Simulation summary

Compound & Space group & Case & Functional & Remark & Result & measured \\
\hline
ordered Hf$_{0.75}$Zr$_{0.25}$O$_2$ & No. 115 & biaxially strained by -0.75% in the (100) plane & DFT-PBEsol & - & electron effective mass m* 0.90 m_0 & - \\
ε-FeSi & P213 & - & WC & doubtful: the gap is so narrow that the bands may be crossed or inverted & calculated E$_g$^dir 0.157 eV & smallest direct gap = 0.07 eV (cubic FeSi (B20), single crystal, 7 K, spectroscopic ellipsometry) \\
Ba2C & R-3m & - & DFT (LDA) & doubtful & mean density of states in a window of roughly ±0.2 eV centred on E$_F$ 1.003 states/eV per atom & - \\
ScGe$_2$NbO$_6$ & No. 38 & biaxially strained by -1% in the (001) plane & DFT-PBEsol & - & volume 13.2 Å³/atom & - \\
wurtzite manganese mononitride & - & biaxially strained by -1% in the (0001) plane & DFT-PBEsol & - & mean density of states in a window of roughly ±0.2 eV centred on E$_F$ 0.820 states/eV per atom; average Fermi velocity 2.625 10⁵ m/s; degree of spin polarisation around E$_F$ -40.10 %; maximum local spin moment 1.260 Bohr magnetons; E$_{strained}$ − E$_{unstrained}$ 1.580 meV per atom; average in-plane stress (σ$_{xx}$ + σ$_{yy}$)/2 (tensile > 0) -2.579 GPa & unstrained MnN (θ, tetragonally distorted rocksalt, I4/mmm): ordered moment = 3.3 μB (for Mn, 298 K, neutron powder diffraction) \\
disodium disilicate (Na$_2$Si$_2$O$_5$) & No. 123 & biaxially strained by +1% in the (100) plane & DFT-PBEsol & - & E$_{strained}$ − E$_{unstrained}$ -1.696 meV per atom; average in-plane stress (σ$_{xx}$ + σ$_{yy}$)/2 (tensile > 0) -2.758 GPa & - \\
B3 zinc(II) oxide & - & biaxially strained by -1.5% in the (111) plane, cell otherwise fixed & LDA+U & - & lowest Γ-point phonon frequency excluding acoustic modes (imaginary reported as negative) 446.7 cm-1 & - \\
Pt$_3$IrSi$_4$ & No. 6 & biaxially strained by +1.5% in the (001) plane & DFT-PBE & - & calculated band gap 0.00 eV & - \\
elemental antimony (Sb) & No. 123 & - & WC & doubtful: it includes the strain energy of another functional's geometry & total energy with respect to the I41/amd structure -68.13 meV per atom & - \\
Hf3ZrSe8 & - & sheet & DFT-PBEsol & - & electron affinity χ 5.09 eV & - \\
moganite (silicon dioxide) & - & - & non-SCC DFTB (tight binding) & - & volume 12.6 Å³/atom & volume = 12.67 Å³/atom (298 K, diffraction) \\
Ti$_4$SiPd & No. 187 & - & DFT-PBE & - & enthalpy of formation -0.48 eV/atom & - \\
CaCNSb & No. 160 & - & HSEsol & - & calculated band gap 0.75 eV & - \\
InAlO$_3$ & No. 160 & - & TPSS & doubtful & mean density of states in a window of roughly ±0.2 eV centred on E$_F$ 0.149 states/eV per atom & - \\
ZnPtO$_3$ & No. 63 & under 2 GPa pressure & DFT-r2SCAN & - & volume 10.2 Å³/atom & - \\
zinc telluride (ZnTe) & No. 181 & - & DFT-r2SCAN & without LO-TO splitting & highest Γ-point phonon frequency 190 cm-1 & ZnTe (zinc blende, F-43m): highest zone-centre phonon = 177 cm⁻¹ (single crystal, 300 K, off-resonance Raman) \\